Calculations on Rb2AcYS4 (P2/m) (on the lattice of Rb2AcYSe4) with PBEsol yield a calculated E_g^dir of 2.523 eV. With PBEsol, we obtain for Al3As2Sb (I-4m2) (remark: doubtful) a CBM effective mass of 0.33 m0. With PBEsol, we obtain for BaCdCl2H2O2 (P3m1) (remark: without LO-TO splitting) a highest phonon wavenumber at q = 0 (without LO–TO splitting) of 3607 1/cm. With PBEsol, we obtain for CoSn2 (I4/mcm) (-3% uniaxial strain along [110]) a V/N of 17.5 Å3/atom. When unstrained CoSn2 (I4/mcm) is measured, the volume is 18.42 Å³/atom (diffraction). Calculations on MnRuTa2 (Fm-3m) with HSE12 yield a calculated E_gap of 0.00 eV. Calculations on Mg4RbSb3 (P4/mmm) (at a pressure of 2 GPa) with optB86b-vdW yield a calculated E_g^dir of 0.849 eV. Calculations on La3GdY4Bi4 (C2/m) with r2SCAN yield a V/N of 30.8 Å3/atom. With r2SCAN+rVV10, we obtain for S2Sb3 (I4/mmm) a near-Fermi-level density of states (DOS, window half-width ≈ 0.2 eV) of 0.342 states/eV per atom. Calculations on ClI5InNa3 (P1) with PBEsol yield a CBM effective mass of 0.48 m0. With PBEsol, we obtain for Al4LaTi2 (I4/mmm) a lowest optical phonon frequency at Γ (imaginary shown as negative) of 105.9 1/cm. With PBEsol, we obtain for α-rhombohedral B a V/N of 7.1 Å3/atom. Measurements on B (R-3m) find a volume of 7.32 Å³/atom (diffraction). Calculations on BrIS2V (P-1) (with the lattice vectors of NbS2IBr) with DD-PBE0+SOC yield a calculated E_gap of 1.90 eV.